Calculated properties

formula & space group & case & observed & method & remark & result \\
\hline
RuTa$_{2}$CN$_{2}$ & Cm & - & - & MACE-MPA-0 (machine-learned potential) & - & bulk modulus 196 GPa \\
α-quartz silica & P3$_{2}$21 & +2% [11-20] uniaxial strain & unstrained SiO2 (quartz, P3121): band gap = 9.0 eV (approximate) & HSE06@PBE & - & computed band gap 7.60 eV \\
In3GaPSb3 & Pmm2 & +0.75% biaxial strain in the (001) plane & - & PBEsol+D3 & - & energy relative to the unstrained cell 0.766 meV/atom; mean in-plane stress, positive in tension 0.521 GPa \\
PtCoOSe & R3m & +1.6% biaxial strain in the (0001) plane, other dimensions held & - & DFT-PBEsol & doubtful & density of states within about 0.2 eV of the Fermi level 0.420 states/eV per atom \\
AlBN$_{2}$ & P3m1 & (0001)-plane biaxial strain: -2.4%, cell clamped out of plane & - & SCAN & - & computed band gap 4.58 eV \\
Sn2GeSiO8 & Cmm2 & - & - & DFT-PBEsol & - & formation energy -1.99 eV per atom \\
Al8P3As5 & R3m & - & - & PET-MAD-S 1.6+D3(BJ) (machine-learned potential) & - & elastic constant C44 37.64 GPa \\
ZrTi3Si3Ge & Pm & +3.6% biaxial strain in the (001) plane, other dimensions held & - & DFT-PBE & - & density of states within about 0.2 eV of the Fermi level 0.423 states/eV per atom \\
wurtzite BeO & P63mc & -3% uniaxial strain along [0001] & unstrained BeO (P63mc): volume = 6.90 Å³/atom (diffraction) & Tersoff (force field) & - & volume 7.2 Å³ per atom \\
Sn$_{2}$Cu$_{3}$Ag$_{3}$ & Pmm2 & at 5 GPa & - & AM05 & - & volume 15.7 Å³ per atom \\
ZnPb$_{3}$O$_{4}$ & P4/mmm & - & - & rVV10 & - & volume 17.6 Å³ per atom \\
Pb$_{5}$Cd$_{3}$O$_{8}$ & Imm2 & - & - & HSE06@PBE & - & computed smallest direct gap 2.347 eV \\